Computed values

We ran PBE on CeZn5 [P6/mmm] (+2.4% biaxial strain parallel to (11-20), zero out-of-plane strain) (remark: doubtful: the pseudopotential, basis or grid may have caused an error) and found that its total magnetic moment per atom is 0.2 Bohr magnetons per atom.

We ran MS2 on an isolated sheet of MoSSe and found that its electron affinity is 4.3 eV.

When AlInO6Zn3 [R3m] is calculated with HSEsol, the calculated E_gap is 3.0 eV.

When rock-salt NaBr [Fm-3m] (+4.5% biaxial strain in the (001) plane) is calculated with r2SCAN+D4, the calculated E_gap is 4.8 eV. In experiments on unstrained NaBr (Fm-3m), the band gap is 7.1 eV.

When B2C2CoSc3 [Imm2] is calculated with PET-OMat-S (machine-learned potential) (remark: without LO-TO splitting), the highest phonon wavenumber at q = 0 (without LO–TO splitting) is 1096 cm^-1.

When ZrN [Fm-3m] (on the lattice of TiN) is calculated with CHGNet 0.3.0 (machine-learned potential), the B_0 is 850 GPa. As measured, unstrained ZrN (cubic rocksalt, Fm-3m) has a bulk modulus of 249 GPa.

We ran PBE on CdSSeZn [Cm] (+3% biaxial strain parallel to (010)) and found that its longest Cd–X distance (X = first-shell neighbor) is 2.723 Å and its out-of-plane strain normal to (010) is -2.440 %.

When Mo5W2 [C2/m] (under 2.5 GPa pressure) is calculated with PBEsol, the calculated E_gap is 0.0 eV.

We ran PBEsol on LaO8Ta2Y [P2] (+1.6% axial strain in the [001] direction) and found that its total energy per atom referenced to zero strain is 2.023 meV atom⁻¹ and its applied uniaxial stress (σ > 0 for tension) is 3.304 GPa.

We ran PBE on AlAs5Ga7P3 [Cm] (+3% axial strain in the [001] direction) and found that its average volume per atom is 23 Å3/atom.

When LiAsO2 [R-3m] is calculated with PBE+D3(BJ), the m_e* is 0.39 mₑ.

When HfTaNbZrO8 [Cmm2] is calculated with r²SCAN (remark: doubtful), the DOS within ~0.4 eV of E_F is 0.492 states/eV per atom.

We ran PBEsol on AlInO3 [P63/mmc] (under 4.5 GPa pressure) and found that its min. optical phonon freq. at Γ (imag. as negative) is 92.51 cm^-1, its orientationally averaged electronic relative permittivity ε_r,∞ is 3.900, its long-wavelength refractive index n_∞ averaged over polarisation directions is 1.975 and its birefringence Δn (n_e − n_o) is -0.054.

When potassium hexabromoselenate (K2SeBr6) [Fm-3m] (+1% axial strain in the [110] direction) is calculated with rSCAN, the calculated E_g^dir is 2.221 eV.

We ran LDA on AsBrNaY [R3m] (-1% biaxial strain parallel to (0001)) (remark: without LO-TO splitting) and found that its highest phonon wavenumber at q = 0 (without LO–TO splitting) is 216 cm^-1.

When rock salt magnesium oxide is calculated with r²SCAN, the B_0 is 171 GPa. Experiment gives it a bulk modulus of 162.2 GPa (periclase).

We ran PBE+D3(BJ) on ordered MoSe1.5Te0.5 [P3m1] (+0.5% axial strain in the [11-20] direction) (remark: doubtful) and found that its m_e* is 0.53 mₑ.

We ran PBE on CdMgO6Pb2 [R3] and found that its crystal density is 7.967 g cm⁻³, its mean nearest-neighbour distance is 2.153 Å, its unit-cell edge length a is 5.626 Å, its c lattice constant is 14.76 Å and its mean distance between the lead site and the 6 closest atoms is 2.222 Å.

We ran r2SCAN+rVV10 on 1T-molybdenum ditelluride and found that its calculated E_gap is 0.0 eV. Experimentally, MoTe2 (phase not stated) has a band gap of 1.0 eV (bulk).

We ran PBEsol on Si2VZr [Pmmm] and found that its E_f is -0.4 eV/atom.

We ran MACE-MPA-0 (machine-learned potential) on CoFeNi2 [Cm] (+3% biaxial strain parallel to (001)) and found that its average volume per atom is 12 Å3/atom.

When ordered Si0.5Ge0.5 [C2/c] (under 0.5 GPa pressure) is calculated with PBEsol, the calculated E_gap is 0.4 eV. When Si0.5Ge0.5 (alloy, amorphous) is measured, the optical gap is 1.45 eV (film, hydrogenated a-Si,Ge:H, about 50 at.% Ge, glow discharge, Tauc plot).

We ran rVV10 on Se4SnV [P2/m] (-4.5% uniaxial deformation along [010], cell otherwise fixed) and found that its mean nearest-neighbour distance is 2.567 Å, its smallest first-neighbour distance of vanadium is 2.524 Å and its longest V–X distance (X = first-shell neighbor) is 2.532 Å.

We ran r²SCAN on KNaH2 [P4/mmm] (remark: doubtful; without LO-TO splitting) and found that its highest phonon wavenumber at q = 0 (without LO–TO splitting) is 841 cm^-1.

When TaSiC2 [P63mc] is calculated with PBEsol, the DOS within ~0.2 eV of E_F is 0.343 states/eV per atom.

When CuPt-ordered Ga0.5Al0.5As (-0.75% axial strain in the [0001] direction) is calculated with GFN1-xTB (tight binding) (remark: without LO-TO splitting), the highest phonon wavenumber at q = 0 (without LO–TO splitting) is 327 cm^-1.

We ran PBEsol on ordered Sn0.5Ge0.5Se [R-3m] and found that its average volume per atom is 24 Å3/atom.

When Lu2MgO4 [I4/mmm] is calculated with PBE, the calculated E_gap is 3.3 eV.

We ran revPBE on CdMnO2 [Pmmm] and found that its calculated E_gap is 0.0 eV.

When CNTi2 [R-3m] (+2% biaxial strain parallel to (0001)) is calculated with r²SCAN, the DOS within ~0.2 eV of E_F is 0.323 states/eV per atom, the ⟨v_F⟩ is 6.032 10⁵ m/s, the total energy per atom referenced to zero strain is 14.35 meV atom⁻¹ and the average of the two in-plane principal stresses (tension taken as positive) is 11.56 GPa.

We ran PBE on HfZr2SnO8 [Amm2] (+2.25% shear strain between [001] and [100]) and found that its calculated E_gap is 3.0 eV.

We ran PBEsol on orthorhombic tridymite (silica) [C2221] (-2% biaxial strain parallel to (001)) and found that its calculated E_g^dir is 5.658 eV. Experimentally, unstrained SiO2 (P42/mnm) has an optical gap of 8.75 eV (single crystal, 290 K, optical absorption threshold).